Simulation summary

r2SCAN run on AgGe2SbTe4 (R-3m) finished: volume = 27.8 Å³ per atom
r2SCAN run on Fe3Co2Ir3 (R-3m) finished: volume = 13.1 Å³ per atom
r²SCAN+rVV10 run on NSCl (Immm) finished: volume = 23.8 Å³ per atom
r2SCAN run on TiNbC (Cmmm) finished: volume = 13.7 Å³ per atom
r2SCAN run on BaSi3P2Se4 (C2) finished: volume = 25.2 Å³ per atom
r2SCAN run on perovskite LuGaO3 finished: volume = 10.7 Å³ per atom
r2SCAN run on MnF3 (P6_322) finished: volume = 11.6 Å³ per atom [measured: MnF3 (C2/c): volume 12.55 Å³/atom (diffraction)]
HSEsol run on Tl2BaCu2Se5 (P222_1) finished: volume = 25.8 Å³ per atom
PBEsol run on cubic perovskite SrTaO3 (Pm-3m) finished: volume = 13.0 Å³ per atom
HSEsol run on KBa3Sn3Cl13 (P3) finished: volume = 32.0 Å³ per atom
r2SCAN run on Lu2Hf2O7 (P-1), spin-paired calculation finished: volume = 12.3 Å³ per atom
r²SCAN+rVV10 run on MnTlP (P4/nmm) finished: volume = 22.0 Å³ per atom
r²SCAN+rVV10 run on K2NiCl6 (P-3m1) finished: volume = 24.1 Å³ per atom
r²SCAN+D4 run on (H3PO)(PI3) (P1) finished: volume = 23.7 Å³ per atom
PBE run on CaSm2S2F4 (I4/mmm) finished: volume = 16.3 Å³ per atom
HSE06 run on Li4CuAlSe4 (I-42m) finished: volume = 19.4 Å³ per atom
r2SCAN run on Hf2Ru3Si (P6_3/mmc) finished: volume = 15.7 Å³ per atom
r2SCAN run on Co (P6_3/mmc) finished: volume = 10.7 Å³ per atom [measured: Co (Fm-3m): volume 11.13 Å³/atom (diffraction)]
r2SCAN run on Zr3H4 (Fd-3m) finished: volume = 11.7 Å³ per atom
r²SCAN+U run on Ba2TiVO6 (I4mm) finished: volume = 12.8 Å³ per atom
r²SCAN+rVV10 run on BeNi2O5 (P3m1) finished: volume = 9.1 Å³ per atom
r²SCAN+rVV10 run on Cs4SbCl (P4/mmm) finished: volume = 53.2 Å³ per atom
r2SCAN run on Ti3NH4 (R-3m) finished: volume = 7.7 Å³ per atom
r²SCAN+rVV10 run on NaCuCr2Se4 (R3m) finished: volume = 19.6 Å³ per atom
r²SCAN+U run on Pb2CoTaO6 (Imm2) finished: volume = 12.9 Å³ per atom
PBE run on CaY3H6 (P-3m1) finished: volume = 14.5 Å³ per atom
r²SCAN+U run on RbKMnCl5 (Pmmm) finished: volume = 29.9 Å³ per atom
PBE run on CeB3 (P4/mbm) finished: volume = 12.2 Å³ per atom
r²SCAN+D4 run on ZrCl2 (P3m1) finished: volume = 21.7 Å³ per atom [measured: ZrCl2 (R3m): volume 21.33 Å³/atom (diffraction)]
r2SCAN run on Li2InAlS4 (I-4) finished: volume = 21.3 Å³ per atom
r2SCAN run on Mo6ReMn (I4/mmm) finished: volume = 15.3 Å³ per atom
HSE06 run on Na2Sr2W3O12 (R32) finished: volume = 21.1 Å³ per atom